Simulation summary

At the PBEsol+D3(BJ) level, trigonal AlBN$_{2}$ [#156] (at 16 GPa) shows a directionally averaged hole effective mass (harmonic mean) of 0.871 mₑ.
According to PBE, rock-salt scandium nitride (-0.75% biaxial strain in the (001) plane) has a V/N of 11.3 A^3/atom. Measurements on unstrained ScN (Fm-3m) find a volume of 11.39 Å³/atom (diffraction).